{"formula": "rubidium copper carbide RbCuC2", "sg": "P4_2/mmc", "case": "barium at the rubidium position, 1 out of 8", "xc": "HSE06", "calculated largest E_g near the Fermi energy [eV]": 2.848, "calculated gap between the highest occupied and lowest unoccupied levels [eV]": 0.000}
{"formula": "Sn3GeO8", "sg": "Pmmm", "case": "N substituting for O (site 4 of 4), 1 in 16", "xc": "PBEsol+D3(BJ)", "calculated largest E_g near the Fermi energy [eV]": 0.471, "calculated gap between the highest occupied and lowest unoccupied levels [eV]": 0.471}
{"formula": "Hg4SiSe6", "sg": "Cc", "case": "neutral selenium vacancy (site 4 of 6), cell size N_atoms = 44", "xc": "sX-LDA", "calculated largest E_g near the Fermi energy [eV]": 0.990, "calculated gap between the highest occupied and lowest unoccupied levels [eV]": 0.990}
{"formula": "indium aluminum arsenide In5Al2As7", "sg": "I-4m2", "xc": "HSE06", "calculated largest E_g near the Fermi energy [eV]": 0.944, "calculated gap between the highest occupied and lowest unoccupied levels [eV]": 0.944}
{"formula": "KZn2BO3Br2", "sg": "R32", "case": "sulfur at the oxygen position, 1 out of 12", "xc": "DD-RSH-CAM", "calculated largest E_g near the Fermi energy [eV]": 7.053, "calculated gap between the highest occupied and lowest unoccupied levels [eV]": 7.053, "experimental value": "undoped KZn2BO3Br2 (R32): optical gap = 5.93 eV (UV absorption)"}
{"formula": "MgGa2SnO6", "sg": "P-3m1", "xc": "LDA", "calculated largest E_g near the Fermi energy [eV]": 0.458, "calculated gap between the highest occupied and lowest unoccupied levels [eV]": 0.458}
{"formula": "perovskite YTiO3", "sg": "Pnma", "case": "Pt substituting for Ti, 1 in 8", "xc": "r2SCAN", "remark": "doubtful", "calculated largest E_g near the Fermi energy [eV]": 0.600, "experimental value": "undoped YTiO3 (orthorhombic perovskite, Pnma): band gap = 1.0 eV (Mott gap)"}
{"formula": "Cd3Zn3S2Se4", "sg": "Pm", "case": "neutral hydrogen interstitial, cell size N_atoms = 24", "xc": "HSE06", "remark": "doubtful: the k-mesh, or the interpolation on it, may be too coarse", "calculated largest E_g near the Fermi energy [eV]": 1.703}
{"formula": "Ag2Al2S3Te", "sg": "C2", "xc": "PBEsol", "calculated largest E_g near the Fermi energy [eV]": 1.438, "calculated gap between the highest occupied and lowest unoccupied levels [eV]": 1.438}
{"formula": "Hg2Zn6S5Se3", "sg": "R3m", "case": "As substituting for Se (site 1 of 3), 1 in 9", "xc": "HSE06", "calculated largest E_g near the Fermi energy [eV]": 0.683, "calculated gap between the highest occupied and lowest unoccupied levels [eV]": 0.000}
{"formula": "calcium aluminum selenide CaAl2Se4", "sg": "Cccm", "case": "neutral aluminum self-interstitial, cell size N_atoms = 28", "xc": "HSE06", "remark": "doubtful: the run may have ended in a false, metastable or unconverged electronic or spin state", "calculated largest E_g near the Fermi energy [eV]": 2.375, "cell spin magnetic moment [μ_B]": 0.000, "maximum atom-resolved spin moment [μ_B]": 0.000}
{"formula": "cadmium mercury telluride Cd5Hg3Te8", "sg": "Cm", "case": "copper at the mercury position (site 1 of 3), 1 out of 6", "xc": "HSE06", "calculated largest E_g near the Fermi energy [eV]": 0.756, "calculated gap between the highest occupied and lowest unoccupied levels [eV]": 0.000}
{"formula": "Sn3Ge2Si2", "sg": "P1", "xc": "HSE06", "calculated largest E_g near the Fermi energy [eV]": 0.286, "calculated gap between the highest occupied and lowest unoccupied levels [eV]": 0.286}
{"formula": "geikielite (magnesium titanium trioxide)", "case": "iron at the titanium position, 1 out of 8", "xc": "HSE06", "remark": "doubtful", "calculated largest E_g near the Fermi energy [eV]": 2.856, "experimental value": "undoped MgTiO3 (R-3): band gap = 3.7 eV (298 K)"}
{"formula": "indium gallium aluminum phosphide In3Ga3Al2P8", "sg": "Pm", "xc": "evGW0@PBEsol", "calculated largest E_g near the Fermi energy [eV]": 1.845, "calculated gap between the highest occupied and lowest unoccupied levels [eV]": 1.845}
{"formula": "In2SeS", "sg": "P6_3mc", "case": "neutral sulfur self-interstitial, cell size N_atoms = 48", "xc": "r2SCAN", "calculated largest E_g near the Fermi energy [eV]": 1.078, "calculated gap between the highest occupied and lowest unoccupied levels [eV]": 1.078}
{"formula": "chalcopyrite silver aluminum ditelluride", "case": "gallium at the silver position, 1 out of 8", "xc": "r2SCAN0", "calculated largest E_g near the Fermi energy [eV]": 1.534, "calculated gap between the highest occupied and lowest unoccupied levels [eV]": 1.534, "experimental value": "undoped AgAlTe2 (chalcopyrite, I-42d): band gap = 2.2 eV"}
{"formula": "Ga6AlP3As4", "sg": "Cm", "case": "cadmium at the gallium position (site 3 of 6), 1 out of 18", "xc": "LDA", "remark": "doubtful", "calculated largest E_g near the Fermi energy [eV]": 0.388}
{"formula": "cadmium mercury selenide Cd3Hg2Se5", "sg": "Cm", "xc": "HSE06", "calculated largest E_g near the Fermi energy [eV]": 0.768, "calculated gap between the highest occupied and lowest unoccupied levels [eV]": 0.768}
{"formula": "chalcopyrite copper thiogallate", "sg": "I-42d", "xc": "DD-PBE0", "calculated largest E_g near the Fermi energy [eV]": 1.889, "calculated gap between the highest occupied and lowest unoccupied levels [eV]": 1.889, "experimental value": "band gap = 2.43 eV (chalcopyrite)"}
{"formula": "RbSbTe2", "sg": "R3m", "case": "neutral antimony self-interstitial, cell size N_atoms = 28", "xc": "HSE06", "remark": "doubtful", "calculated largest E_g near the Fermi energy [eV]": 0.470}
{"formula": "ZnTe", "sg": "F-43m", "case": "Cl substituting for Te, 3.7% Cl", "xc": "HSE06", "calculated largest E_g near the Fermi energy [eV]": 1.846, "calculated gap between the highest occupied and lowest unoccupied levels [eV]": 0.000, "experimental value": "undoped ZnTe (F-43m): band gap = 2.2 eV (approximate)"}
{"formula": "orthorhombic perovskite yttrium orthoscandate", "xc": "HSE06", "calculated largest E_g near the Fermi energy [eV]": 6.370, "calculated gap between the highest occupied and lowest unoccupied levels [eV]": 6.370, "experimental value": "YScO3 (amorphous): band gap = 6.0 eV (film)"}
{"formula": "InGa2P2As", "sg": "P3m1", "case": "neutral phosphorus vacancy (site 1 of 4), cell size N_atoms = 36", "xc": "HSE06", "calculated largest E_g near the Fermi energy [eV]": 0.488, "calculated gap between the highest occupied and lowest unoccupied levels [eV]": 0.000}